CoSnO3 (space group R-3), compare: mixture by GGA-PBE -> DFT-PBE atomic volume 11.71 Å^3/atom, PBE formation energy -1.151 eV atom⁻¹, PBE maximum on-site magnetic moment 2.47 μ_B
Li7Rh (space group Pmna), compare: mixture by GGA-PBE -> DFT-PBE atomic volume 16.00 Å^3/atom, PBE formation energy -0.037 eV atom⁻¹
cubic vacancy-ordered double perovskite Rb2SnI6, compare: elements by GGA-PBE -> DFT-PBE atomic volume 46.52 Å^3/atom, PBE formation energy -0.869 eV atom⁻¹; vs experimental value: volume = 43.36 Å³/atom (diffraction)
orthorhombic LaAuAl (space group Imm2), compare: elements by GGA-PBE -> DFT-PBE atomic volume 23.82 Å^3/atom, PBE formation energy -0.762 eV atom⁻¹
rhombohedral PmSmN2 (space group R-3m), compare: mixture by GGA-PBE (remark: 4f levels left out) -> DFT-PBE atomic volume 16.51 Å^3/atom, PBE formation energy -1.421 eV atom⁻¹
tetragonal U2ONS2 (space group P-4m2), compare: mixture by GGA-PBE -> DFT-PBE atomic volume 15.95 Å^3/atom, PBE formation energy -1.908 eV atom⁻¹, PBE maximum on-site magnetic moment 1.29 μ_B
tetragonal Mg5Ir2Pt (space group I4_1/amd), compare: mixture by GGA-PBE -> DFT-PBE atomic volume 16.30 Å^3/atom, PBE formation energy -0.429 eV atom⁻¹
TiWC2 (space group P63/mmc), compare: mixture by GGA-PBE -> DFT-PBE atomic volume 10.19 Å^3/atom, PBE formation energy -0.513 eV atom⁻¹